Computed values

Formula & Symmetry & Method & Remark & Calculated E$_{g}$ [eV] & measured \\
\hline
wurtzite MgSe & - & DD-RSH-CAM with spin-orbit coupling & - & 4.51 & MgSe (zinc blende, F-43m): band gap = 4.05 eV (300 K) \\
LaBiO$_{2}$I$_{2}$ & P4mm & DD-r²SCANH with spin-orbit coupling & - & 2.30 & - \\
AgMgGaTe$_{3}$ & Cm & r²SCAN+rVV10 & - & 0.58 & - \\
Ba$_{3}$ZnO$_{4}$ & R$\bar{3}$c & HSE06 & - & 3.46 & - \\
RaB$_{6}$ & Pm$\bar{3}$m & HSE06 & - & 0.72 & - \\
Al$_{2}$CTe & I$\bar{4}$2d & r²SCAN & - & 1.08 & - \\
Cs$_{2}$Na$_{2}$B$_{10}$O$_{17}$ & C2/c & HSE06 & - & 6.46 & - \\
BaSr$_{3}$Zr$_{4}$O$_{12}$ & P4/mmm & DD-r²SCANH with spin-orbit coupling & - & 5.78 & - \\
Rh2Au & P-3m1 & r²SCAN & - & 0.00 & - \\
Sr$_{2}$DyTaO$_{6}$ & P2$_{1}$/c & r²SCANh & 4f levels left out & 5.29 & - \\
Al$_{2}$SbP & I$\bar{4}$2d & r²SCANh & - & 1.94 & - \\
B20 RuGe & P2$_{1}$3 & r²SCANh & - & 0.60 & band gap = 0.15 eV (B20 cubic, ceramic, electrical resistivity) \\
Be$_{2}$Sn$_{2}$As$_{3}$P & C2 & HSE06 & - & 1.36 & - \\
Ba$_{3}$MgNb$_{2}$O$_{9}$ & P$\bar{3}$m1 & TASK & - & 3.80 & - \\
LiInSi$_{2}$O$_{6}$ & C2/c & HSE06 & - & 5.68 & - \\
calcium ferrite-type SrIn$_{2}$O$_{4}$ & - & G0W0 with spin-orbit coupling & - & 3.93 & band gap = 3.6 eV (tunnel structure) \\
Ga2AlN3 & Imm2 & HSE06 & - & 3.77 & Ga2AlN3 (alloy, P63mc): band gap = 4.09 eV (film, photoluminescence peak) \\
Bi$_{3}$TeS$_{2}$ & P$\bar{3}$m1 & r²SCAN+rVV10 & - & 0.00 & - \\
GeS$_{2}$ & I$\bar{4}$2d & HSE06 & - & 3.70 & GeS2 (phase not stated): band gap = 3.4 eV \\
MgGaF5 & P-1 & r²SCAN0 & - & 9.51 & - \\
Mn3ZnC & Pm-3m & r²SCAN & - & 0.00 & - \\
HoZnAsO & R$\bar{3}$m & HSE06 & 4f levels left out & 1.33 & - \\
TbCd$_{3}$ & P6$_{3}$/mmc & r²SCAN & 4f levels left out & 0.00 & - \\
chalcopyrite LiInSe$_{2}$ & - & evGW0 & - & 3.26 & LiInSe2 (Pna21): band gap = 2.83 eV (300 K, UV-vis-NIR transmission) \\